First-principles data

Within PET-OMat-S (machine-learned potential), MgSc2Sn (#123) is found to have a volume per atom of 22.4 Å³ per atom.

Fr2KYI6 (#225) was studied in GGA-PBEsol (remark: doubtful), where its hole eff. mass (directional harmonic avg.) equals 1.191 m_0.

Te4AsP3Se2 (#8) was studied in PET-OMat-S+D3(BJ) (machine-learned potential), where its volume per atom equals 24.0 Å³ per atom.

Within GGA-PBEsol, AlScN2 (#12) (+3% biaxial strain parallel to (100)) (remark: without LO-TO splitting) is found to have a top zone-centre optical mode of 716 1/cm.

B1 NbC (+1.8% [110]/[001] shear strain) was studied in HSE, where its density of states N(E) averaged over approximately EF ± 0.2 eV equals 0.286 states/eV per atom, its average electron speed at the Fermi level equals 10.28 10⁵ m/s, its E_strain equals 2.454 meV per atom and its stress in shear equals 3.741 GPa.

Cu5Ge (#65) was studied in PBEsol+D3(BJ), where its density of states N(E) averaged over approximately EF ± 0.2 eV equals 0.307 states/eV per atom.

K2TlTaSe4 (#121) (-1.2% biaxial strain parallel to (001)) was studied in GGA-PBEsol, where its computed VBM–CBM gap equals 2.01 eV.

Al3Ga2PAs4 (#44) (1 GPa) was studied in r²SCAN, where its volume per atom equals 22.0 Å³ per atom.

Ba2CrO4 (I4/mmm) was studied in GGA-PBEsol, where its bulk modulus B0 equals 115 GPa.

NaAgC2N2 (#166) was studied in r²SCAN, where its average high-frequency dielectric constant equals 2.979, its n_avg (long-wavelength limit, mean over directions) equals 1.726 and its birefringence (ne − no) equals 0.085.

Within GGA-PBEsol, SrLiSb (#187) is found to have a bulk modulus B0 of 34 GPa.

YSc3C2Se2 (P3m1) was studied in GGA-PBEsol (remark: doubtful), where its basal-plane ρe-ph at 300 K equals 56.32 μΩ cm, its phonon-induced electrical resistivity in the c direction at 300 K equals 137.6 μΩ cm, its total EPC strength λ equals 0.201 and its electron MFP at 300 K equals 10.60 nm.

MgCdCu (#129) was studied in GGA-PBEsol, where its density of states N(E) averaged over approximately EF ± 0.2 eV equals 0.248 states/eV per atom, its unscreened plasma energy averaged over polarisation directions equals 7.705 eV, its Drude plasma frequency for light polarized in the basal plane equals 7.742 eV, its Drude plasma frequency for light polarized along c equals 7.630 eV, its direction-averaged ρλ equals 10.36 10⁻¹⁶ Ω m² and its ρλ perpendicular to the c-axis equals 10.17 10⁻¹⁶ Ω m².

SrCaMg3Ga (#160) was studied in rMS-RPBEl, where its density of states N(E) averaged over approximately EF ± 0.4 eV equals 0.634 states/eV per atom and its energy of mixing ΔE_mix (reference states: Ca2Mg3Ga and Sr2Mg3Ga, both in space group R-3m) equals 2.521 meV per atom.

Within r2SCAN0+SOC, In2Ga5Sb7 (#160) is found to have a computed VBM–CBM gap of 0.97 eV.

layered LiCrO2 (R-3m) was studied in GGA-PBEsol, where its volume per atom equals 8.7 Å³ per atom. Experiment gives it a volume of 8.76 Å³/atom (diffraction).